With MACE-MPA-0 (machine-learned potential), we obtain for ferroelectric LiTaO3 (R3c) a volume of 10.9 Å³/atom. Measurements on it find a volume of 10.57 Å³/atom (293 K, diffraction).
With r2SCAN, we obtain for rhombohedral Ti₂FeCoSb₂ (R3m) (remark: doubtful) a volume of 17.3 Å³/atom.
Calculations on In2NP (R3m) (at 8 GPa) with PET-MAD-S 1.6 (machine-learned potential) yield a volume of 18.8 Å³/atom.
Calculations on monoclinic Sc₃SiSe₂ (C2/m) (Immm-type ordering) with r2SCAN yield a volume of 20.6 Å³/atom.
With r²SCAN+D3(BJ)-ATM, we obtain for monoclinic C₃H₄I₂O₂ (P2₁/c) a volume of 16.4 Å³/atom. Experimentally, it has a volume of 16.35 Å³/atom (130 K, diffraction).
Calculations on Li2SnBr6 (P-31m) with rev-vdW-DF2 yield a volume of 27.0 Å³/atom.
Calculations on TiSnS2Se2 (Cm) with HSE06+D3(BJ) yield a volume of 21.6 Å³/atom.
With r2SCAN, we obtain for orthorhombic Pt₄In (Imma) a volume of 16.3 Å³/atom.
Calculations on Nb3Co4Ge4 (Immm) with BEEF-vdW yield a volume of 14.1 Å³/atom.
Calculations on hexagonal Bi₃CuSiSe₇ (P6₃) with PET-MAD-S 1.6+D3(BJ) (machine-learned potential) yield a volume of 25.2 Å³/atom.
With HSE06, we obtain for cubic LiLuRhSb (F4̄3m) a volume of 17.4 Å³/atom.
With MACE-MPA-0 (machine-learned potential), we obtain for monoclinic LaRuSnSi (P2₁/m) a volume of 21.9 Å³/atom.
With rigid-ion Morse (force field), we obtain for hexagonal SiO₂ (P6₂22) a volume of 13.8 Å³/atom. Experimentally, it has a volume of 13.23 Å³/atom (diffraction).
Calculations on tetragonal K₃Au₂Br₅ (I4/mmm) with PBEsol yield a volume of 28.9 Å³/atom.
With HSE12s, we obtain for monoclinic In₅Ga₃Bi₈ (C2/m) a volume of 28.8 Å³/atom.
With r2SCAN, we obtain for monoclinic BaTa₂Sb₂O₁₁ (Cm) a volume of 16.6 Å³/atom.
With PBEsol+D3, we obtain for rhombohedral RbNa₂Li₃P₂ (R3̄m) a volume of 22.2 Å³/atom.
Calculations on monoclinic C₁₂H₈AgN₅O₃ (C2) (at 6 GPa) with rVV10 yield a volume of 8.9 Å³/atom. Experiment gives C12H8AgN5O3 (C2) at ambient pressure a volume of 11.46 Å³/atom (293 K, diffraction).
Calculations on cubic NaCdF₃ (Pm3̄m) with PBEsol yield a volume of 16.7 Å³/atom.
With r2SCAN, we obtain for monoclinic Ta₄W₅ (C2/m) a volume of 16.8 Å³/atom.
Calculations on monoclinic CuCdGaS₃ (Cm) (P1 ordering, 57% unlike pairs) with HSE06 yield a volume of 21.0 Å³/atom.
With r2SCAN, we obtain for La2ZrScGa4 (P4/mmm) a volume of 22.5 Å³/atom.
Calculations on triclinic C₂₀H₁₆Br₂ (P1̄) (at 3 GPa) with r²SCAN+D4 yield a volume of 8.8 Å³/atom. In the lab, C20H16Br2 (P-1) at ambient pressure shows a volume of 10.60 Å³/atom (133 K, diffraction).
Calculations on rhombohedral AuSbO₂ (R3̄m) (ε_biax = -2% in the (0001) plane) with r2SCAN yield a volume of 16.9 Å³/atom.